Boltzmann equation in r2SCAN+rVV10 gives ZnCoS2 (R3m) (temperature: 300) an average relative linewidth ⟨Γ/ω⟩ at 300 K from the r2SCAN phonon Boltzmann equation of 1.19 % and a coherence fraction κC/(κP + κC) at 300 K from r2SCAN BTE calculations of 0.41 %. HSE06+D3 gives rhombohedral molybdenum(IV) selenide (MoSe2) (R3m) a ΔHf of -0.76 eV per atom. Measurements on MoSe2 (P63/mmc) find a formation enthalpy of -234.2 kJ/mol (powder, 298.15 K, fluorine-combustion calorimetry). vdW-DF-cx gives Re2SeS3 (P-1) a ΔHf of -0.58 eV per atom. r²SCAN predicts that monoclinic Mn2GeSi(101) surface (P2_1) has a specific surface energy of 1.30 J/m^2.